## rhombohedral BaTiO3 (R3m), +2% biaxial strain in the (0001) plane, other dimensions held
revPBE results
computed band-gap energy: 2.89 eV
experimental value: BaTiO3 (perovskite): band gap 3.2 eV (approximate, undoped)

## Sc2InN3 (P-3m1)
HSEsol results
computed band-gap energy: 2.09 eV

## monoclinic BaSeO$_{3}$ (#11), same cell size and shape as SrSeO$_{3}$
HSEsol results
computed band-gap energy: 4.89 eV

## cubic Zr$_{6}$NiZn (#200)
DFT (PBE) results
computed band-gap energy: 0.00 eV

## TiTaNb2Rh4 (Amm2)
DFT (PBE) results
computed band-gap energy: 0.00 eV

## 15R-ZnS
DFT (PBE) results
computed band-gap energy: 2.25 eV
experimental value: ZnS (sphalerite, F-43m): band gap 3.7 eV (0 K)

## W2Re2S4TeSe3 (Pm), at 1.5 GPa
PBE+D3(BJ) results
computed band-gap energy: 0.00 eV

## tetragonal RbAgO (#139), under biaxial strain of -1.5% in the (100) plane, other dimensions fixed
DFT (r2SCAN) results
computed band-gap energy: 1.86 eV

## triclinic TaNbV$_{2}$O$_{8}$ (#2), FM
DFT (PBE) results
computed band-gap energy: 0.00 eV

## cubic MoF (#225), under 10 GPa
vdW-DF-cx results
computed band-gap energy: 0.00 eV

## tetragonal MgLa$_{2}$O$_{4}$ (#139)
hybrid DFT (HSE06) results
computed band-gap energy: 3.89 eV

## rhombohedral Ti$_{7}$NbC$_{4}$ (#160), -1.2% isotropic strain within the (10$\bar{1}$0) plane
DFT (PBE) results
computed band-gap energy: 0.00 eV

## CoGe2 (Cmce), at 8 GPa
TPSS results
computed band-gap energy: 0.00 eV
experimental value: CoGe2 (phase not stated) at ambient pressure: band gap 0 eV (metallic, no gap)

## hexagonal BAs (#194), under uniaxial strain of +4.5% in the [11$\bar{2}$0] direction, other dimensions fixed
DFT-LDA results
computed band-gap energy: 0.00 eV
experimental value: unstrained BAs (zincblende, F-43m): band gap 1.82 eV

## calcite-type ScBO3 (R-3c), at 6 GPa
DFT (PBE) results
computed band-gap energy: 4.28 eV

## monoclinic SnSi$_{5}$C$_{6}$ (#5), under 20 GPa
DFT (PBEsol) results
computed band-gap energy: 1.27 eV

## GeS, 2D sheet, same cell size and shape as GeSe
DFT (PBEsol) results
computed band-gap energy: 1.65 eV

## Zr$_{2}$PtS$_{3}$Se$_{3}$, 2D sheet
PBE0@PBE results
computed band-gap energy: 2.22 eV

## rhombohedral MgGeN$_{2}$ (#160)
hybrid DFT (HSE06) results
computed band-gap energy: 1.25 eV
experimental value: MgGeN2 (Pna21): band gap 4.28 eV (film, optical transmittance)

## cubic KLaTi$_{2}$O$_{6}$ (#225), same cell size and shape as KLaHf$_{2}$O$_{6}$
DFT (PBE) results
computed band-gap energy: 1.46 eV

## pyrargyrite Ag$_{3}$SbS$_{3}$
HSE06@PBE results
computed band-gap energy: 1.23 eV
experimental value: band gap 1.91 eV (single crystal, 300 K, optical absorption edge)

## monoclinic Fe$_{3}$Se$_{4}$ (#12), FM
DFT-LDA results
computed band-gap energy: 0.00 eV
experimental value: Fe3Se4 (C2/m): band gap 0 eV (metallic, no gap)

## rhombohedral Al$_{4}$PAs$_{2}$Sb (#160)
DFT (PBEsol) results
computed band-gap energy: 0.37 eV

## bcc Sb
AM05 results
computed band-gap energy: 0.00 eV
experimental value: Sb (amorphous): band gap 0.1 eV

## Sb$_{2}$Te$_{3}$, 2D sheet
HSE06@PBE results
computed band-gap energy: 1.14 eV

## tetragonal HfO$_{2}$, -2.4% isotropic strain within the (001) plane
HSE06@PBE results
computed band-gap energy: 6.41 eV
experimental value: unstrained HfO2 (phase not stated): band gap 5.8 eV

## monoclinic Ba$_{2}$LaNbS$_{6}$ (#12), under biaxial strain of +1.6% in the (001) plane, other dimensions fixed
WC results
computed band-gap energy: 0.62 eV

## alpha-NaS (P-62m), +2% biaxial strain in the (0001) plane, other dimensions held
GLLB-SC results
computed band-gap energy: 2.27 eV

## TaWCrC (P-3m1)
vdW-DF-cx results
computed band-gap energy: 0.00 eV

## fluorite CeO$_{2}$, +1.5% isotropic strain within the (111) plane
PBE+D3 results
computed band-gap energy: 1.77 eV
experimental value: unstrained CeO2 (Fm-3m): band gap 3.2 eV (bulk)

## trigonal InGaAlAs$_{3}$ (#156)
hybrid DFT (HSE06) results
computed band-gap energy: 1.04 eV

## tetragonal Ba$_{2}$ZrTiO$_{6}$ (#123)
DFT (PBEsol) results
computed band-gap energy: 2.16 eV
experimental value: Ba2ZrTiO6 (alloy, Pm-3m): band gap 3.3 eV (diffuse reflectance)